Task: estimate the PBEsol result for a (110)-oriented surface of Hf4CN (I41md, tetragonal) (8.0-Å-thick slab).
Answer: workfunction 3.38 eV

Task: estimate the PBEsol result for an arsenic-for-silicon substitution (AsSi) (next to 1 Ge, 4 Si and 5 W) in W3GeSi5 (Fmm2, orthorhombic) (site fraction 1/15).
Answer: ΔE_sub 1.19 eV

Q: What does r2SCAN give for a neutral Li-on-Re antisite in LiReO3 (R3c) (40-atom cell)?
A: The mean outward relaxation of the nearest neighbours around the defect is 0.162 Å and the maximum displacement of a host atom from its unrelaxed position is 1.192 Å.

Task: estimate the optB88-vdW result for a neutral Ba interstitial in Ba5SnS6 (C2/m) (36-atom cell) (remark: doubtful).
Answer: computed largest spacing between adjacent energy levels near the Fermi level 0.909 eV

Task: estimate the HSE12s result for a (10-10)-oriented surface of ZrCoC (P-62m, hexagonal) (10.3-Å-thick slab).
Answer: magnetic moment 0.46 μ_B/atom

Q: What does HSE06 give for a neutral vanadium vacancy defect (Va(V)) (site 2 of 2) in V4GeSiN2 (P-6m2, hexagonal) (relative to the pure elements, supercell of 32 atoms) (remark: doubtful: it includes the strain energy of another functional's geometry)?
A: The energy of formation is 1.00 eV.

Q: What does r2SCAN+D3(BJ) give for a hydrogen-for-nitrogen substitution (HN) (site 2 of 4) in Ti7NbN8 (R-3m, rhombohedral) (dopant: H, 4.17%)?
A: The density of electronic states g(E) within roughly 0.4 eV on either side of the Fermi level is 0.398 states/eV per atom.

Q: What does r2SCAN+D4 give for a gold-for-mercury substitution (AuHg) (site 2 of 2) in ordered Mg0.5Hg0.5Se (P1, triclinic) (dopant: Au, 25%)?
A: The total spin magnetic moment of the cell is 1 μ_B and the highest spin magnetic moment among all atomic sites is 0.311 μ_B.

Task: estimate the HSE06 result for a (11-20)-oriented surface of Ba2NiZn (R3m, rhombohedral) (6.5-Å-thick slab).
Answer: density of electronic states g(E) within roughly 0.2 eV on either side of the Fermi level 0.656 states/eV per atom

Q: What does r2SCAN+D4 give for a neutral cadmium vacancy defect (VCd) (site 3 of 3) in ordered Cd0.75Zn0.25Se (Pm, monoclinic) (relative to the pure elements, supercell of 32 atoms) (remark: doubtful: it includes the strain energy of another functional's geometry)?
A: The energy of formation is 3.85 eV.

Task: estimate the LDA result for neutral antisite aluminum on the phosphorus sublattice (AlP) (next to 4 Al) in In2Al3P2As3 (Cm, monoclinic) (relative to the pure elements, supercell of 30 atoms) (remark: doubtful: it includes the strain energy of another functional's geometry).
Answer: energy of formation 3.52 eV

Q: What does LDA give for ZnGeCS (P3m1, trigonal)?
A: The atomic volume is 14.5 Å^3/atom.

Task: estimate the vdW-DF3-opt1 result for a (010)-oriented surface of Ba2PtAs2 (C2/m, monoclinic) (8.5-Å-thick slab).
Answer: workfunction 3.08 eV

Q: What does HSE06 give for the (010) surface of MnCr2TeO8 (Cmmm) (9.6 Å film) (remark: not the ground state)?
A: The magnetic moment is 0.75 μ_B/atom.

Task: estimate the BEEF-vdW result for a (10-10)-oriented surface of NbCu2 (P63/mmc, hexagonal) (12.5-Å-thick slab).
Answer: density of electronic states g(E) within roughly 0.2 eV on either side of the Fermi level 1.100 states/eV per atom

Task: estimate the r2SCAN+D4 result for an antimony-for-phosphorus substitution (SbP) in In4NPAs2 (Pm, monoclinic) (site fraction 1/4).
Answer: ΔE_sub 0.95 eV

Task: estimate the r2SCAN result for CdMg3Zn2O6 (Cm, monoclinic).
Answer: density 4.553 g/cm^3, ⟨dNN⟩ 1.982 Å, cell length a 12.00 Å, lattice constant b 3.309 Å, lattice constant c 7.790 Å and β (conventional cell) 103.8 °

Q: What does HSE06 give for a (100)-oriented surface of ordered Mg0.5Zn0.5O (P4/nmm, tetragonal) (9.0-Å-thick slab)?
A: The computed Eg is 2.42 eV.
Experimentally, Mg0.5Zn0.5O (alloy, P63mc) has a band gap of 4.5 eV (film).

Task: estimate the PBEsol result for Sb substituting for Ti in MgZrTiO5 (Cmc21) (1 in 6).
Answer: computed largest spacing between adjacent energy levels near the Fermi level 2.545 eV and computed energy gap between occupied and unoccupied states 0.179 eV

Task: estimate the r2SCAN result for a cadmium-for-gallium substitution (CdGa) (site 1 of 3) in FeGa (R-3m, rhombohedral) (site fraction 1/13).
Answer: ΔE_sub 2.16 eV

Task: estimate the r2SCAN result for a selenium-for-boron substitution (SeB) in NiB (Cmcm, orthorhombic) (site fraction 1/12).
Answer: density of electronic states g(E) within roughly 0.4 eV on either side of the Fermi level 0.389 states/eV per atom

Q: What does rev-vdW-DF2 give for CaBi2O4 (R-3m, rhombohedral)?
A: The CBM effective mass is 1.67 mₑ.

Q: What does r2SCAN give for a manganese-for-tin substitution (MnSn) in CaLa2SnN (P2/m, monoclinic) (site fraction 1/6)?
A: The cell length a is 4.947 Å, the lattice constant b is 5.100 Å, the lattice constant c is 5.108 Å, the mean distance between the dopant and its 12 nearest neighbours is 3.548 Å and the relative change in mean atomic volume is 0.335 %.

Task: estimate the rMS-RPBEl result for a (11-20)-oriented surface of NaZr2AsTe2 (R-3m, rhombohedral) (4.0-Å-thick slab).
Answer: EA 3.93 eV